RhZr in Pm-3m
functional: DFT-r2SCAN
volume: 18 Å³/atom
measured: volume = 17.24 Å³/atom (diffraction)